According to rev-vdW-DF2, a slab model of the (10-10) surface of zinc (about 11 Å thick) has a calculated E_g of 0.00 eV.
At the vdW-DF-C09 level, TiHf2Se3Te3 [Cm, No. 8] shows a calculated E_g of 0.00 eV.
According to DFT-PBE, Ga3Sc5O12 [R3, No. 146] has a calculated E_g of 3.98 eV.
At the AM05 level, the (110) surface of ScNbSi2 [Pmn21] (9.8 Å film) shows a calculated E_g of 0.00 eV.
At the hybrid DFT (HSE06) level, BiSbSeTe2 [R3m, No. 160] shows a calculated E_g of 0.47 eV.
Experiment gives GaP0.5As0.5 (alloy, F-43m) a band gap of 2.05 eV. According to GLLB-SC, ordered GaP0.5As0.5 [P3m1, No. 156] has a calculated E_g of 1.59 eV.
At the DFT (LDA) level, a free-standing 2D crystal of BiSbS3 shows a calculated E_g of 0.70 eV.
In experiments on bulk CdCl2 (R-3m), the band gap is 6.4 eV (single crystal, near-normal-incidence reflectance). According to LAK, a free-standing 2D crystal of cadmium chloride [R-3m, No. 166] (3 layers) has a calculated E_g of 4.59 eV.
According to HSE06@PBE, a free-standing 2D crystal of Sn2Ge2SSe3 [Pm, No. 6] (2 layers) has a calculated E_g of 1.18 eV.
According to DFT-PBEsol, a (110) slab of NbTiSi4 [F222, No. 22] (6.2 Å film) has a calculated E_g of 0.00 eV.
As measured, HfO2 (phase not stated) has a band gap of 6.0 eV (gate oxide). According to HSEsol, a (100) slab of o-hafnium oxide [Pca2_1, No. 29] (10.4 Å film) (remark: doubtful: the cells may differ in a second way, such as a distortion that only some of them made, so their differences needn't come from the stated change) has a calculated E_g of 5.63 eV.
At the hybrid DFT (HSE06) level, Al6O [R-3m, No. 166] shows a calculated E_g of 0.00 eV.
According to revPBE, ordered Sn0.125Si0.375Ge0.5 [P-43m, No. 215] (remark: doubtful: the gap is so narrow that the bands may be crossed or inverted) has a calculated E_g of 0.09 eV.
In experiments on bulk LaI2 (I4/mmm), the band gap is 0 eV (metallic, no gap). According to PBEsol+D3(BJ), a free-standing 2D crystal of lanthanum diiodide [I4/mmm, No. 139] (2 layers) has a calculated E_g of 0.00 eV.
As measured, bulk ZnCu (Pm-3m) has a band gap of 0 eV (metallic, no gap). According to PBE+D3, a (110) slab of β-brass (ZnCu) (8.2 Å film) has a calculated E_g of 0.00 eV.
At the PBE+D3(BJ) level, a (11-20) slab of AlGaAsSb [P3m1, No. 156] (8.4 Å film) shows a calculated E_g of 1.21 eV.
At the mBJ level, Sn2Se3S [R-3m] shows a calculated E_g of 0.98 eV.
At the DFT (LDA) level, MgGeTi2O6 [R3] shows a calculated E_g of 1.64 eV.
At the DFT-PBE level, ScAl3N4 [Pm-3m] shows a calculated E_g of 2.09 eV.
At the HSE06@PBE level, Bi4PO4Cl [C2/m, No. 12] shows a calculated E_g of 0.99 eV.
According to DFT (r2SCAN), Hf2Si2SeS [P4mm] has a calculated E_g of 0.00 eV.
At the revPBE+D3(BJ) level, CsLiBrCl [P4/nmm] shows a calculated E_g of 4.50 eV.
In the lab, bulk HfSiO4 (amorphous) shows a band gap of 6.0 eV. According to DFT-PBE, the (001) surface of HfSiO4 [P21/c] (5.0 Å film) (remark: doubtful) has a calculated E_g of 3.33 eV.
At the DFT (LDA) level, Y4SeSTe4 [Imm2, No. 44] shows a calculated E_g of 0.46 eV.